Calculated properties

Compound, Space group, System, experiment, Method, Remark, Electron affinity χ [eV]
GaN, -, "(10-10) face, 11.2 Å film", "electron affinity = 4.06 eV ((10-10) face, scanning tunnelling spectroscopy in vacuum)", optB88-vdW, -, 4.36
Bi2O2S, "I4/mmm, No. 139", "(101) face, 3.6 Å film", -, GGA-PBEsol, -, 3.39
InGaZnO4, "R3m, No. 160", "(11-20) face, 6.7 Å film", -, HSE06@PBE, -, 4.61
LiInO2, I41/amd, "(100) surface, 6.5 Å film", -, HSE06@PBE, -, 3.35
LiNbS3, "R-3, No. 148", "(11-20) face, 12.3 Å film", -, DFT-LDA, -, 5.38
scheelite-type ZrSiO4, -, "(001) face, 10.5 Å film", -, GGA-PBEsol, -, 3.32
MgZn4S5, "I-4, No. 82", "(100) face, 4.3 Å film", -, PBEsol+D3, -, 4.10
GeO, -, freestanding sheet, -, HSE06 hybrid DFT, -, 2.65
HfSiTe4, Cmc21, "(110) surface, 11.4 Å film", -, GGA-PBE, -, 4.18
MgZnF4, P-421m, "(100) surface, 9.5 Å film", -, PBEsol+D3(BJ), -, 4.45
lonsdaleite (C), "P6_3/mmc, No. 194", "(0001) face, 6.2 Å film, hydrogen-capped", -, r²SCAN+D3(BJ), -, 0.57
In2GaSbAs2, "P3m1, No. 156", "(11-20) face, 8.8 Å film", -, PBE+D3(BJ), -, 3.98
cuprite-structure Ag2O, -, "(111) face, 8.0 Å film", -, vdW-DF-C09, -, 4.43
Cd2ZnS2Se, "I-4m2, No. 119", "(100) face, 4.1 Å film", -, GGA-PBEsol, -, 3.69
Ga2AlAs3, Imm2, "(010) surface, 6.0 Å film", -, HSE06@PBE, -, 4.72
SiSSe, -, freestanding sheet, -, GGA-PBEsol, doubtful, 5.30